DFT results

DFT (LDA) gives tetragonal ordered CuGa0.5Al0.5Te2 [I-4] a volume per atom of 26.7 Å3/atom.
DFT-PBEsol gives rhombohedral In6AlP3Sb4 [R3m] (under 1.5 GPa pressure) (remark: without LO-TO splitting) a highest-frequency Γ mode without LO–TO splitting of 326 cm-1.
PET-OMat-S (machine-learned potential) predicts that orthorhombic FeCo7 [Cmm2] has an E_form of 0.01 eV/atom.
DFT (r2SCAN) predicts that SnSi5 [P3m1] has an E_form of 0.11 eV/atom.
DFT (LDA) gives trigonal GaSbP2 [P3m1] (in the unit cell of GaAlP2) a density of electronic states g(E) within roughly 0.2 eV on either side of the Fermi level of 0.431 states/eV per atom.
Measurements on unstrained LiCrS2 (P-3m1) find a volume of 15.57 Å³/atom (diffraction). MACE-MPA-0 (machine-learned potential) predicts that monoclinic LiCrS2 [C2/m] (-1.6% (001) biaxial strain) has a volume per atom of 15.6 Å3/atom.
When Sn (Fd-3m) is measured, the volume is 34.19 Å³/atom (diffraction). DFT-PBE gives α-Sn [Fd-3m] a volume per atom of 36.8 Å3/atom.
DFT-PBE predicts that cristobalite-type AlPO4 [I-4] has an effective mass of electrons of 0.56 m_0.
DFT-PBEsol predicts that tetragonal HfGeO4 [P4/nbm] has a calculated bandgap of 3.80 eV.
PET-MAD-S 1.6 (machine-learned potential) predicts that tetragonal ordered Ge2.5Si0.5N4 [I-4] (+2.4% (001) biaxial strain) has a volume per atom of 11.2 Å3/atom.
PBE+D3(BJ) gives monoclinic In2GeSiO7 [Cm] (uniaxial strain ∥ [100]: -0.75%) a calculated minimum direct band gap of 2.516 eV.
optB88-vdW gives orthorhombic Ta2W3Ge2Si8 [Fmm2] (+2% (001) biaxial strain) a density of electronic states g(E) within roughly 0.4 eV on either side of the Fermi level of 0.261 states/eV per atom.
r2SCANh gives rhombohedral ordered Cd0.4Zn0.6S0.6Se0.4 [R3m] a calculated bandgap of 2.34 eV.
DFT-PBE gives RbSrLaTeO6 [F-43m] (remark: doubtful) a directional harmonic mean hole mass ⟨1/mh*⟩⁻¹ of 1.984 m_0.
MACE-MPA-0 (machine-learned potential) predicts that Cu2AlGaO4 [P-3m1] (-3% biaxial strain in the (0001) plane) has a strain energy of 18.12 meV per atom and a mean in-plane stress (negative in compression) of -9.650 GPa.
DFT-PBE gives trigonal TaWN2 [P3m1] (+3% (11-20) biaxial strain) a density of electronic states g(E) within roughly 0.2 eV on either side of the Fermi level of 0.708 states/eV per atom, a mean carrier speed at the Fermi energy of 2.677 10⁵ m/s, a strain energy of 23.35 meV per atom and a mean in-plane stress (negative in compression) of 10.81 GPa.